Simulation summary

r²SCAN+D4 predicts that HgV2O6 in C2/m has a volume of 13 Å³ per atom. Experiment gives HgV2O6 (Pbca) a volume of 11.81 Å³/atom (diffraction).
DFT-PBEsol predicts that CaAu2 in Imma has a volume of 22 Å³ per atom. Experiment gives it a volume of 21.88 Å³/atom (diffraction).
r²SCAN+rVV10 predicts that Be2Si2C3 in I-4m2 has a volume of 9 Å³ per atom.
DFT-r2SCAN predicts that Zn3Ta2Se3 in Pmc21 has a volume of 21 Å³ per atom.
r²SCAN+rVV10 gives Al4As2S3 in Cc a volume of 22 Å³ per atom.
DFT-r2SCAN predicts that CaMgZn2O4 in Cmc2_1 has a volume of 13 Å³ per atom.
DFT-r2SCAN predicts that ScNb4C4N in I4/mmm has a volume of 11 Å³ per atom.
r²SCAN+rVV10 predicts that Rb2HfTe2F in P-3m1 has a volume of 29 Å³ per atom.
r²SCAN0 predicts that GeSi7As6 in C2/m has a volume of 24 Å³ per atom.
DFT-r2SCAN gives Mn2FeB4 in Immm a volume of 8 Å³ per atom.
HSEsol predicts that rutile HfO2 has a volume of 12 Å³ per atom. Measurements on HfO2 (P21/c) find a volume of 11.53 Å³/atom (diffraction).
DFT-r2SCAN predicts that Ni2MnS3 in Imm2 has a volume of 18 Å³ per atom.